Calculated properties

| Formula | Space group | System | Functional | Remark | Result | experiment |
|---|---|---|---|---|---|---|
| Ag2S | Cmcm | substitutional gold impurity at the silver site (3-fold site), 1 in 16 | DFT-PBEsol | - | lattice parameter a 4.506 Å; unit cell dimension b 7.275 Å; unit-cell parameter c 7.369 Å; mean dopant-site bond length (CN = 3) 2.578 Å; volume change per atom 3.853 % | - |
| KAg2PS4 | I-42m | Mg substituting for Ag, 12.5% Mg | DFT-PBEsol | - | lattice parameter a 6.532 Å; unit-cell parameter c 8.172 Å; mean dopant-site bond length (CN = 4) 2.481 Å; volume change per atom -0.416 % | - |
| YLuO3 | P-3m1 | - | DFT-PBE | - | lattice parameter a 3.618 Å; unit-cell parameter c 11.65 Å; ρ_calc 7.840 g cm⁻³; mean distance to the closest neighbouring atom 2.249 Å; shortest nearest-neighbor distance 2.165 Å | - |
| SnGeSiN4 | Pm | substitutional aluminum impurity at the germanium site (site 1 of 2), 1 in 4 | DFT-PBE | - | lattice parameter a 8.208 Å; unit cell dimension b 3.145 Å; unit-cell parameter c 8.295 Å; mean dopant-site bond length (CN = 4) 1.860 Å; volume change per atom 0.255 % | - |
| cotunnite (PbCl2) | Pnma | substitutional antimony impurity at the lead site, 12.5% Sb | DFT-r2SCAN | - | lattice parameter a 7.753 Å; unit cell dimension b 4.615 Å; unit-cell parameter c 9.191 Å; mean dopant-site bond length (CN = 7) 3.141 Å; volume change per atom 2.992 % | - |
| SrAu5 | P6/mmm | - | DFT-PBEsol | - | lattice parameter a 5.597 Å; unit-cell parameter c 4.574 Å | a = 5.627, c = 4.616 Å (diffraction) |
| HfNbSnS6 | P3m1 | - | PBE+D3(BJ) | - | lattice parameter a 3.539 Å; unit-cell parameter c 17.28 Å | - |
| GaAlAs2 | P3m1 | - | DFT-PBE | - | lattice parameter a 4.057 Å; unit-cell parameter c 13.34 Å; ρ_calc 4.305 g cm⁻³; mean distance to the closest neighbouring atom 2.487 Å; shortest nearest-neighbor distance 2.482 Å | - |
| BiSb3Se6 | - | substitutional titanium impurity at the antimony site (site 1 of 3) in a sheet, 1 in 6 | DFT-r2SCAN | - | lattice parameter a 4.055 Å; unit cell dimension b 7.001 Å; vertical distance between the top and bottom atoms 6.956 Å; mean dopant-site bond length (CN = 6) 2.686 Å; per-atom area change ΔA/A0 -1.365 % | - |
| GeSi5N8 | I-4 | substitutional cerium impurity at the silicon site (site 2 of 2), 1 in 10 | DFT-PBE | - | lattice parameter a 6.653 Å; unit-cell parameter c 6.750 Å; mean dopant-site bond length (CN = 4) 2.213 Å; volume change per atom 6.216 % | - |
| SnGeS3 | P21/c | - | rev-vdW-DF2 | - | lattice parameter a 7.241 Å; unit cell dimension b 10.11 Å; unit-cell parameter c 6.902 Å; ρ_calc 3.916 g cm⁻³; mean distance to the closest neighbouring atom 2.324 Å; lattice angle β of the conventional cell 105.1 deg | b = 10.22, c = 6.873 Å (on the paper's own axes), density = 3.879 g/cm³ (monoclinic, calculated from X-ray cell) |
| TaNbS3Se | P3m1 | substitutional aluminum impurity at the niobium site, 1 in 4 | PBE+D3(BJ) | - | lattice parameter a 3.336 Å; unit-cell parameter c 12.14 Å; mean dopant-site bond length (CN = 6) 2.471 Å; volume change per atom 0.251 % | - |
| Ga3Al3N3As2P | P31m | - | DFT-r2SCAN | - | lattice parameter a 6.169 Å; unit-cell parameter c 5.896 Å | - |
| epsilon-FeSi | P213 | substitutional manganese impurity at the iron site, 1 in 16 | DFT-r2SCAN | doubtful: the cells may be in different spin or electronic states, so their differences needn't come from the stated change | lattice parameter a 4.446 Å; mean dopant-site bond length (CN = 13) 2.562 Å; volume change per atom 2.820 % | - |
| ZrSiC2 | R3m | N substituting for C (3-fold site), 1 in 14 | DFT-PBEsol | - | lattice parameter a 3.265 Å; unit-cell parameter c 16.98 Å; mean dopant-site bond length (CN = 3) 1.970 Å; volume change per atom -0.707 % | - |
| wurtzite GaN | - | - | DFT-PBE | - | lattice parameter a 3.221 Å; unit-cell parameter c 5.247 Å | a = 3.189, c = 5.185 Å (wurtzite, 298 K) |
| MnP-type NiSi | Pnma | - | DFT-PBEsol | - | lattice parameter a 5.139 Å; unit cell dimension b 3.315 Å; unit-cell parameter c 5.550 Å; ρ_calc 6.096 g cm⁻³; mean distance to the closest neighbouring atom 2.266 Å; shortest nearest-neighbor distance 2.266 Å | a = 5.182, b = 3.334, c = 5.619 Å (powder X-ray diffraction, on the paper's own axes), density = 5.86 g/cm³ (B31 (MnP type)) |
| Ag2CoSn | F-43m | - | DFT-PBEsol | - | lattice parameter a 6.354 Å; ρ_calc 10.19 g cm⁻³; mean distance to the closest neighbouring atom 2.751 Å; shortest nearest-neighbor distance 2.751 Å | - |
| hexagonal GeSb4Te7 | P-3m1 | substitutional bismuth impurity at the antimony site (site 1 of 2), 1 in 16 | r2SCAN+rVV10 | - | lattice parameter a 4.279 Å; unit-cell parameter c 24.18 Å; mean dopant-site bond length (CN = 6) 3.135 Å; volume change per atom 0.341 % | - |
| Sc4SeS5 | - | 2D sheet | DFT-PBE | - | lattice parameter a 3.534 Å; unit cell dimension b 13.88 Å; vertical distance between the top and bottom atoms 6.298 Å | - |
| Li2IrGa | F-43m | substitutional zinc impurity at the gallium site, 1 in 8 | DFT-r2SCAN | - | lattice parameter a 5.938 Å; mean dopant-site bond length (CN = 8) 2.573 Å; volume change per atom 0.200 % | - |
| Ge5Si3 | Cm | - | DFT-r2SCAN | - | lattice parameter a 14.65 Å; unit cell dimension b 3.928 Å; unit-cell parameter c 6.798 Å; lattice angle β of the conventional cell 117.6 deg | - |
| Hf3Zr2N5 | C2/m | substitutional scandium impurity at the zirconium site, 1 in 6 | DFT-PBE | - | lattice parameter a 5.574 Å; unit cell dimension b 3.219 Å; unit-cell parameter c 13.29 Å; mean dopant-site bond length (CN = 6) 2.274 Å; volume change per atom -0.388 % | - |
| NaScO2 | R-3m | substitutional lead impurity at the sodium site, under +4.5% of biaxial strain in the (0001) plane, 1 in 7 | DFT-PBEsol | - | lattice parameter a 3.292 Å; unit-cell parameter c 16.38 Å; mean dopant-site bond length (CN = 6) 2.590 Å; volume change per atom 3.068 % | - |
| fluorite-type PtIn2 | - | substitutional aluminum impurity at the indium site, 1 in 16 | DFT-PBE | - | lattice parameter a 6.438 Å; mean dopant-site bond length (CN = 4) 2.669 Å; volume change per atom -1.301 % | - |
| Ta6In5 | P63/mmc | - | DFT-PBE | - | lattice parameter a 9.464 Å; unit-cell parameter c 5.702 Å | - |
| InGa3S4 | P3m1 | substitutional lead impurity at the indium site, 1 in 4 | PBE+D3(BJ) | - | lattice parameter a 3.672 Å; unit-cell parameter c 15.64 Å; mean dopant-site bond length (CN = 4) 2.688 Å; volume change per atom 1.233 % | - |
| Ga4P3As | R-3m | - | DFT-PBE | - | lattice parameter a 7.865 Å; unit-cell parameter c 19.49 Å | - |
| open-framework Si (Si24) | Cmcm | substitutional carbon impurity (site 3 of 3), 1 in 36 | DFT-PBEsol | - | lattice parameter a 3.775 Å; unit cell dimension b 10.58 Å; unit-cell parameter c 12.53 Å; mean dopant-site bond length (CN = 4) 1.974 Å; volume change per atom -3.358 % | - |
| GaAl3N4 | R-3m | - | DFT-PBE | - | lattice parameter a 2.914 Å; unit-cell parameter c 28.58 Å | - |
| zincblende CdO | - | - | DFT-PBEsol | - | lattice parameter a 5.073 Å; ρ_calc 6.532 g cm⁻³; mean distance to the closest neighbouring atom 2.197 Å; shortest nearest-neighbor distance 2.197 Å | CdO (rock-salt, Fm-3m): density = 8.15 g/cm³ |
| Ir4SiGe3 | R3 | substitutional antimony impurity at the silicon site, 1 in 4 | DFT-PBEsol | - | lattice parameter a 6.897 Å; unit-cell parameter c 8.403 Å; mean dopant-site bond length (CN = 13) 2.875 Å; volume change per atom 2.385 % | - |